DFT results

Ba2BiI (space group R-3m) / DFT (PBE) / volume 48.0 A^3/atom
AlCeNi4 (space group Cmmm) / DFT (r2SCAN) / volume 14.0 A^3/atom
GeIn4La3 (space group I4/mcm) / DFT (PBE) / volume 28.8 A^3/atom
Tl2SiF6 (space group Fm-3m) / r2SCAN0 / volume 16.8 A^3/atom
H3KO5S (space group P21/c) / r2SCAN+rVV10 / volume 10.8 A^3/atom
C3Ta2Y (space group P-3m1) / DFT (r2SCAN) / volume 12.4 A^3/atom
BaCeO3 (space group R-3) / DFT (r2SCAN) / volume 18.5 A^3/atom; vs experiment: BaCeO3 (Pnma): volume = 17.02 Å³/atom (298 K, diffraction)
KSrTaO4 (space group Cmcm) / hybrid DFT (HSE06) / volume 15.0 A^3/atom